Computed values

Ti2CdPb (space group Pmmm) (biaxial ε_∥ = -0.75%, (001) plane) was studied in PBE (remark: without LO-TO splitting), where its top optical phonon equals 220 cm⁻¹.
Within PET-MAD-S 1.6 (machine-learned potential), CuBiN2 (space group I-42d) (remark: without LO-TO splitting) is found to have a top optical phonon of 494 cm⁻¹.
Sc2BiAlO6 (space group Cm) was studied in MACE-MPA-0 (machine-learned potential) (remark: without LO-TO splitting), where its top optical phonon equals 690 cm⁻¹.
Within MACE-MPA-0 (machine-learned potential), Hf2Ti2TaN5 (space group Imm2) (remark: without LO-TO splitting) is found to have a top optical phonon of 524 cm⁻¹.
Within PET-OMat-S (machine-learned potential), MnPt2Ni9 (space group Cmmm) (remark: without LO-TO splitting) is found to have a top optical phonon of 264 cm⁻¹.
barium titanium trisulfide (BaTiS3) (space group R3m) was studied in SCAN (remark: without LO-TO splitting), where its top optical phonon equals 327 cm⁻¹. In experiments on BaTiS3 (hexagonal room-temperature phase, P63cm), the highest zone-centre phonon is 385 cm⁻¹ (300 K, polarized Raman).
KLaHf2Se6 (space group P4/mmm) was studied in revPBE (remark: without LO-TO splitting), where its top optical phonon equals 254 cm⁻¹.
PdRuSi2 (space group P21/m) was studied in PET-OMat-S (machine-learned potential) (remark: without LO-TO splitting), where its top optical phonon equals 409 cm⁻¹.
B2 WMo (biaxial ε_∥ = +1.5%, (001) plane) was studied in PBE (remark: without LO-TO splitting), where its top optical phonon equals 176 cm⁻¹.
Within PET-OMat-S (machine-learned potential), TaWO5 (space group Amm2) (remark: without LO-TO splitting) is found to have a top optical phonon of 853 cm⁻¹.
A two-dimensional crystal of indium monoiodide (InI) (in-plane uniaxial ε = +1%, ⊥ shortest lattice translation) was studied in PET-OMAD-S (machine-learned potential) (remark: without LO-TO splitting), where its top optical phonon equals 101 cm⁻¹.
Within PBE, PbGeSSe (space group R3m) (remark: without LO-TO splitting) is found to have a top optical phonon of 199 cm⁻¹.
Cu3SbS4 (space group I-43m) was studied in MACE-MPA-0 (machine-learned potential) (remark: without LO-TO splitting), where its top optical phonon equals 373 cm⁻¹. In experiments on Cu3SbS4 (I-42m), the highest zone-centre phonon is 340 cm⁻¹ (nanostructure, micro-Raman).
Within SevenNet-l3i5+D3(BJ) (machine-learned potential), Zn4GeSiO8 (space group I-4) (remark: without LO-TO splitting) is found to have a top optical phonon of 867 cm⁻¹.
InAlAsBi (space group Pm) (on the lattice of InAlAsSb) was studied in SevenNet-0 (machine-learned potential) (remark: without LO-TO splitting), where its top optical phonon equals 309 cm⁻¹.
Y4As2Te3 (space group P-6m2) was studied in PET-MAD-S 1.6+D3(BJ) (machine-learned potential) (remark: without LO-TO splitting), where its top optical phonon equals 226 cm⁻¹.
Within PBEsol, SrCdZnAs2 (space group P3m1) (biaxial ε_∥ = +1%, (0001) plane) (remark: without LO-TO splitting) is found to have a top optical phonon of 185 cm⁻¹.
SrSnSe2 (space group R-3m) was studied in PET-OMat-S (machine-learned potential) (remark: without LO-TO splitting), where its top optical phonon equals 143 cm⁻¹.
Within PBE+D3(BJ), SmSI-type hafnium chloronitride (biaxial ε_∥ = +1.5%, (0001) plane) (remark: without LO-TO splitting) is found to have a top optical phonon of 621 cm⁻¹. When unstrained HfNCl (R-3m) is measured, the highest zone-centre phonon is 633 cm⁻¹ (Raman spectroscopy).
Within PET-OMat-S (machine-learned potential), a sheet of ScBCO (on the lattice of InBCO) (remark: without LO-TO splitting) is found to have a top optical phonon of 750 cm⁻¹.
Within SevenNet-l3i5 (machine-learned potential), YAg2P2 (space group I4/mmm) (remark: without LO-TO splitting) is found to have a top optical phonon of 335 cm⁻¹.
CdHgZn2S4 (space group P3m1) (biaxial ε_∥ = +2.4%, (0001) plane) was studied in PBEsol (remark: without LO-TO splitting), where its top optical phonon equals 324 cm⁻¹.
A two-dimensional crystal of WSeTe (biaxial in-plane strain ε = -1%) was studied in PBEsol (remark: without LO-TO splitting), where its top optical phonon equals 286 cm⁻¹.
MgZn2S3 (space group P3m1) (+3% biaxial strain parallel to (0001), zero out-of-plane strain) was studied in PET-OMAD-S+D3(BJ) (machine-learned potential) (remark: without LO-TO splitting), where its top optical phonon equals 363 cm⁻¹.
Within PBE, SnF2 (space group P41212) (+1.6% uniaxial strain along [100], other dimensions held) (remark: without LO-TO splitting) is found to have a top optical phonon of 415 cm⁻¹.
Within PBEsol, K2NaCl3 (space group P-3m1) (remark: without LO-TO splitting) is found to have a top optical phonon of 202 cm⁻¹.
HfSSe (space group P3m1) (-0.75% uniaxial deformation along [1-100]) was studied in rev-vdW-DF2 (remark: without LO-TO splitting), where its top optical phonon equals 303 cm⁻¹.
Within PET-OMat-S (machine-learned potential), ScInN2 (space group Cmmm) (remark: without LO-TO splitting) is found to have a top optical phonon of 557 cm⁻¹.
Zn3BN3 (space group P4/mmm) was studied in SevenNet-0 (machine-learned potential) (remark: without LO-TO splitting), where its top optical phonon equals 1788 cm⁻¹.
Re4Ag (space group I4/mmm) was studied in SevenNet-l3i5 (machine-learned potential) (remark: without LO-TO splitting), where its top optical phonon equals 176 cm⁻¹.
SnZr2NbO8 (space group P-4m2) was studied in MACE-MPA-0 (machine-learned potential) (remark: without LO-TO splitting), where its top optical phonon equals 625 cm⁻¹.
Sn2SSe (space group Pmn21) was studied in LDA (remark: without LO-TO splitting), where its top optical phonon equals 250 cm⁻¹.